| Compound | Symmetry | System | Functional | Remark | Result | experimental value |
|---|---|---|---|---|---|---|
| CsKLiSb | R3m | - | PBEsol | - | wavenumber of the lowest-lying optical phonon at the Brillouin zone centre (negative if imaginary) 59.58 cm⁻¹; average lattice thermal conductivity at 300 K 0.667 W/m·K; 300 K lattice thermal conductivity (LTC) transverse to the c axis 0.867 W/m·K; phonon thermal conductivity along the c-axis at 300 K 0.265 W/m·K; Tr(κL)/3 at 300 K with zero isotopic mass variance 0.669 W/m·K | - |
| In2Ga3P4Sb | R3m | +1.6% equibiaxial strain in (0001) | PBE0 | - | calculated minimum direct band gap 0.948 eV; strain energy 5.832 meV per atom; mean biaxial stress (tension positive) 2.381 GPa | - |
| 1T-NbTe2 | P-3m1 | - | HSE12 | - | calculated band gap 0.00 eV | NbTe2 (C2/m): band gap 0 eV (a metal, no gap) |
| VCu3 | Pm-3m | - | r2SCAN+SOC | - | magnetic moment 0.83 Bohr magnetons per atom | - |
| K2H2S | C2/c | - | MACE-MPA-0 (machine-learned potential) | - | arithmetic mean of the Voigt and Reuss shear moduli 5.53 GPa; E_Hill 15.26 GPa; Hill-averaged Poisson ratio 0.380; longitudinal wave velocity of the polycrystalline aggregate 4.254 km s⁻¹; aggregate shear-wave velocity VS 1.869 km s⁻¹; θD^el 219.1 K | - |
| TiMoS3Se | P3m1 | uniaxial [11-20] strain of +2.25% | GFN1-xTB (tight binding) | doubtful: it relaxed to a cell whose proportions differ from the given one's by over 8% | average volume per atom 18.3 A^3/atom | - |
| Li2CrOCl5 | Cm | - | r2SCAN | doubtful | hole effective mass (harmonic mean over directions) 3.547 mₑ | - |
| Cd2HgSe3 | Cc | -1.5% equibiaxial strain in (001) | MACE-MPA-0 (machine-learned potential) | - | wavenumber of the lowest-lying optical phonon at the Brillouin zone centre (negative if imaginary) 24.64 cm⁻¹ | - |
| PbFe2I6 | C2/m | in the unit cell of PbMn2I6 | r2SCAN+rVV10 | - | wavenumber of the lowest-lying optical phonon at the Brillouin zone centre (negative if imaginary) 26.17 cm⁻¹ | - |
| Mo2Ru3Ni | P-6m2 | sheared by +4.5% between the [11-20] and [1-100] axes | HISS | - | magnetic moment 0.19 Bohr magnetons per atom | - |
| stannite-type Cu2ZnGeSe4 | - | sheared by +1.8% between the [001] and [100] axes | CAM-B3LYP | - | calculated minimum direct band gap 3.374 eV; strain energy 1.010 meV per atom; shearing stress (τ) 0.804 GPa | unstrained Cu2ZnGeSe4 (I-4): band gap 1.38 eV (powder, diffuse reflectance) |
| alpha-V2O5 | - | -1.5% equibiaxial strain in (100) | r2SCAN+D3(BJ) | - | wavenumber of the lowest-lying optical phonon at the Brillouin zone centre (negative if imaginary) 59.95 cm⁻¹; ε∞ (isotropic average) 5.284; directionally averaged long-wavelength refractive index 2.299 | unstrained V2O5 (Pmmn): electronic permittivity 4, refractive index 2.42 |
| γ-TeO2 | - | [100] axis strained by -3.6%, remaining dimensions unchanged | MS0 | - | strain energy 4.306 meV per atom; uniaxial normal stress (compression negative) -2.019 GPa | - |
| SrZn5 | P6/mmm | - | SOGGA11 | - | average volume per atom 21.9 A^3/atom | SrZn5 (Pnma): volume 19.59 Å³/atom (diffraction) |
| Cs3RbAs4H4 | P1 | - | LDA | - | average volume per atom 25.0 A^3/atom | - |
| YAl2InO6 | R-3 | - | PBEsol | without LO-TO splitting | highest-frequency Γ mode without LO–TO splitting 659 cm⁻¹ | - |
| Tl4InBr3I2 | C2/m | - | r2SCAN | - | average volume per atom 39.8 A^3/atom | - |
| Ti2Si | P6_3/mmc | - | PBEsol | - | formation energy -0.70 eV per atom | - |
| NiPt5Cu4Ga2 | C2/m | at 4 GPa | optB86b-vdW | - | DOS within ~0.4 eV of EF 0.434 states/eV per atom | - |
| In2B4P3Sb3 | P3m1 | - | HSE06 | - | formation energy 0.15 eV per atom | - |
| CaLaIn4 | Imm2 | - | r2SCAN+D3(BJ)-ATM | - | formation energy -0.60 eV per atom | - |
| Mg4SnSiO8 | I-4 | - | r2SCAN | - | electron band mass 0.40 mₑ | - |
| half-Heusler MnRhSb | - | - | PBEsol | - | DOS within ~0.4 eV of EF 0.619 states/eV per atom; spin polarisation of the electronic states near the Fermi level 21.20 %; maximum local spin moment 3.430 Bohr magnetons | - |
| Cu4PtAl5 | P4/mmm | - | HSEsol | - | DOS within ~0.2 eV of EF 0.188 states/eV per atom | - |